First-principles data

Calculations on GeIrLa (space group Pnma, no. 62) with r²SCAN yield a mean interband ε2 from 800 to 2500 nm of 43.

With r²SCAN, we obtain for ordered Mg0.125Zn0.875O (space group Cm, no. 8) an elastic constant (C11) of 212 GPa, an elastic constant (C12) of 110 GPa, an elastic constant (C13) of 110 GPa, an elastic constant (C22) of 208 GPa, an elastic constant (C23) of 125 GPa and an elastic constant (C33) of 208 GPa.

With r²SCAN, we obtain for Y3Mg3PdPt2 (space group P-62m) a field gradient Vzz (Pd) of 3.27 ×10²¹ V/m², a field gradient's asymmetry (Pd) of 0.00, a quadrupole coupling size (Pd) of 52.3 MHz and a highest NQR line (Pd) of 15.7 MHz.

With r²SCAN+U, we obtain for Cl6Li2NaPu (space group R3, no. 146) a mean Bader basin volume (Na) of 9.4 Å³, a mean Bader basin volume (Li) of 3.8 Å³, a mean Bader basin volume (Pu) of 20.8 Å³ and a mean Bader basin volume (Cl) of 33.0 Å³.

With r²SCAN, we obtain for As2Pd4SnSr (space group P4/mmm, no. 123) a unscreened plasma energy of free electrons of 4.59 eV, a least unscreened plasma energy over polarisations of 3.85 eV, a lowest plasmon of 13.36 eV, a plasmonic quality −ε1/ε2 at 633 nm of 0.46, a sunlight absorbed by an opaque piece of 42 % and a daylight through a 10 nm film of 42 %.

With r²SCAN+rVV10, we obtain for AuPaBr6 (space group P-1) a band centre from the valence band top (filled shells, Br 4p) of -1.98 eV.

Calculations on CrF5 (space group Pnma, no. 62) with r²SCAN+U+rVV10 yield a nearest neighbours (Cr–F) of 1.70 Å.

With r²SCAN, we obtain for Ba2Pt6BP (space group R-3m) an absorption of a small sphere in water (400 to 700 nm) of 16 μm²/μm³ and an absorption of a small sphere in water (700 to 1350 nm) of 5.8 μm²/μm³.

Calculations on Th6Cd7 (space group Pbam) with r²SCAN yield a volume of 26.6 Å³ per atom. Measurements on Th6Cd7 (Pbam) find a volume of 27.00 Å³/atom (diffraction).

Calculations on O32V25 (space group P1, no. 1) with r²SCAN+U yield an electron mass (along [101]) of 5.0 m_e.

Calculations on CdF6Th (space group Fm-3m, no. 225) with r²SCAN yield a distance to the next valence band of 0.00 eV.

With r²SCAN+U, we obtain for AsMgNi2O6 (space group P1, no. 1) an electron density of states mass of 12 m_e, an effective density of conduction states at 300 K of 1.1e+21 per cm³, a distance to the next conduction band of its spin of 1.75 eV, a hole mass of 8.2 m_e, a hole density of states mass of 8.5 m_e and an effective density of valence states at 300 K of 6.3e+20 per cm³.

With r²SCAN, we obtain for Cu2O3Ra2 (space group C2/m, no. 12) an energy above hull of 3 meV/atom, a cohesive energy of 4.48 eV/atom, a density of 6.56 g/cm³ and a formation energy with spin-orbit coupling of -1.735 eV/atom.

With r²SCAN+U, we obtain for Ba3Mn2O9Pu (space group P-3m1, no. 164) a magnetisation of 0.57 T and a spin polarisation at Fermi level of 100 %.

With r²SCAN, we obtain for Zr7In3 (space group C2/m) a volume of 22.4 Å³ per atom.

With r²SCAN+rVV10, we obtain for Cs2S4SiZn (space group Fddd, no. 70) a nearest neighbours (Si–S) of 2.14 Å, a nearest neighbours (Zn–S) of 2.33 Å and a nearest neighbours (Cs–S) of 3.53 Å.

Calculations on Bi7O24Ti6Y (space group P1, no. 1) with HSE yield a calculated band gap of 3.65 eV.

With r²SCAN+rVV10, we obtain for C4H16Br6N2Sn (space group Pnnm, no. 58) a mean Bader charge (N) of -1.10 e, a mean Bader charge (H) of 0.17 e, a mean Bader charge (Sn) of 1.81 e, a mean Bader charge (C) of 0.26 e and a mean Bader charge (Br) of -0.57 e.

Calculations on AlAuBa2Zn6 (space group C2/m, no. 12) with r²SCAN yield a states at the Fermi level per eV per atom of its element (Ba 5d) of 0.73, a states at the Fermi level per eV per atom of its element (Au 5d) of 0.065, a states at the Fermi level per eV per atom of its element (Zn 3d) of 0.007 and a states at the Fermi level per eV per atom of its element (Al 3p) of 0.44.

Calculations on Ba2PdSi (space group Amm2, no. 38) with r²SCAN yield a field gradient Vzz (Pd) of -16.8 ×10²¹ V/m², a field gradient's asymmetry (Pd) of 0.05, a quadrupole coupling size (Pd) of 267 MHz, a highest NQR line (Pd) of 80.2 MHz, a field gradient Vzz (Si) of -1.65 ×10²¹ V/m² and a field gradient's asymmetry (Si) of 0.42.

Calculations on Fe5RuTi6 (space group Immm, no. 71) with r²SCAN yield a mean Bader charge (Ti) of 1.33 e, a mean Bader charge (Fe) of -1.25 e and a mean Bader charge (Ru) of -1.74 e.

Calculations on C22H10O4 (space group P-1, no. 2) with r²SCAN+rVV10 yield a nearest neighbours (C–H) of 1.08 Å, a nearest neighbours (C–O) of 1.22 Å and a nearest neighbours (C–C) of 1.39 Å.

With r²SCAN, we obtain for Al3RhZr2 (space group P6_3/mmc, no. 194) an interband ε2 (0.5 eV) of 45, an interband ε2 (0.75 eV) of 39, an interband ε2 (1 eV) of 39, an interband ε2 (1.25 eV) of 29, an interband ε2 (1.5 eV) of 24 and an interband ε2 (2 eV) of 20.

With HSE, we obtain for Rb2SiBrCl5 (space group I4mm) a calculated band gap of 3.84 eV.